DFT results

Ti2Ni2In (space group P4/mbm)
functional: LDA
remark: doubtful: it includes the strain energy of another functional's geometry
heat of formation: -0.45 eV/atom

MnRh₅Cu₂ (space group #139), ε_biax = -0.8% in the (100) plane
functional: r2SCAN
c-axis lattice parameter: 14.54 Å
crystallographic density D_x: 11.01 g/cc
mean NN distance: 2.608 Å
minimum distance from Rh to its nearest neighbors: 2.597 Å
longest Rh bond length in the first coordination shell: 2.688 Å
lattice strain perpendicular to the (100) planes: 0.903 %

UCu₂P₂O₁₀ (space group #12), ε_biax = +2% in the (010) plane
functional: PBEsol
unit-cell edge length a: 14.41 Å
lattice parameter b: 5.690 Å
c-axis lattice parameter: 5.140 Å
crystallographic density D_x: 4.848 g/cc
mean NN distance: 1.654 Å
minimum distance from O to its nearest neighbors: 1.521 Å
measured: UCu2P2O10 (C2/m): a = 14.04, b = 5.76, c = 5.028 Å (on the paper's own axes)

NiAuSn₆ (space group #148)
functional: PBEsol
calculated energy band gap: 0.00 eV

W3In (space group P4/mmm)
functional: PBEsol
K_0: 209 GPa

BaNiSnGe₂ (space group #107)
functional: r2SCAN
average DOS within approximately ±0.2 eV of the Fermi level: 0.369 states/eV per atom

SrSe2 (space group C2/c)
functional: optB88-vdW
shear modulus (VRH average): 17.22 GPa
isotropic Young's modulus in the Voigt–Reuss–Hill (VRH) scheme: 45.39 GPa
polycrystalline Poisson's ratio ν (Hill average): 0.318
longitudinal acoustic velocity (polycrystalline average): 3.727 km s⁻¹
polycrystalline shear wave velocity: 1.927 km s⁻¹
Debye temperature derived from elastic moduli: 208.3 K

WCrFe (space group Imma)
functional: r2SCAN
atomic volume: 12.3 Å^3/atom

Zr2HfPdSi4 (space group Pm), +3.6% uniaxial strain along [100]
functional: r2SCAN
atomic volume: 17.2 Å^3/atom

Ru₂Te (space group #194)
functional: MS2
average DOS within approximately ±0.2 eV of the Fermi level: 0.951 states/eV per atom

In₃Al₂P₂N₂As (space group #6), +3% axial strain in the [001] direction
functional: r2SCAN
energy relative to the unstrained structure: 7.759 meV per atom
uniaxial stress (tension positive): 4.274 GPa

SrAlGeH (space group #156), ε_biax = +1% in the (10-10) plane
functional: SevenNet-0 (machine-learned potential)
energy relative to the unstrained structure: 0.735 meV per atom
mean biaxial stress (tension positive): 0.586 GPa